How well do first-principles methods describe Li3B5O8(OH)2 (P41212)?

Volume. Calculations give 8.45 Å³/atom with r²SCAN. In the lab it is 8.54 Å³/atom (diffraction).